Calculated properties

| formula | symmetry | system | expt. | theory | remark | result |
|---|---|---|---|---|---|---|
| Sb$_2$Se$_2$Te | - | ultrathin sheet, +1.5% in-plane biaxial strain | - | SCAN | doubtful | conduction band minimum below the vacuum level 4.61 eV |
| trigonal Hf$_2$SSe$_3$ | P-3m1, No. 164 | P-3m1 ordered phase, 25% dissimilar pairs | Hf2SSe3 (alloy, P-3m1): band gap 1.35 eV (300 K, optical absorption edge) | HSE06@PBE | - | computed E$_g$ 1.02 eV |
| InGaS$_2$ | - | ultrathin sheet | - | GGA-PBEsol | doubtful | ionization energy 6.19 eV |
| tetragonal AgGaS$_2$ | - | - | melting point 1313 K | r²SCAN | - | m.p. 1272 K |
| tetragonal BaSrTi$_2$O$_6$ | P4mm, No. 99 | - | - | GGA-PBE | without LO-TO splitting | maximum zone-center phonon frequency (no LO-TO splitting) 769 cm⁻¹ |
| hexagonal close-packed Li | - | -1% axial strain in the [11-20] direction | - | PET-MAD-S 1.6 (machine-learned potential) | - | frequency of the lowest Γ-point optical mode (negative values denote imaginary frequencies) 132.1 cm⁻¹ |
| orthorhombic Cu$_3$Sn | Pmmn, No. 59 | - | volume 14.05 Å³/atom (diffraction) | GGA-PBE | - | mean atomic volume 14.7 Å³ per atom |
| orthorhombic Li$_4$SnSiP$_4$ | Amm2, No. 38 | - | - | GGA-PBEsol | - | ΔE$_f$ -0.17 eV per atom |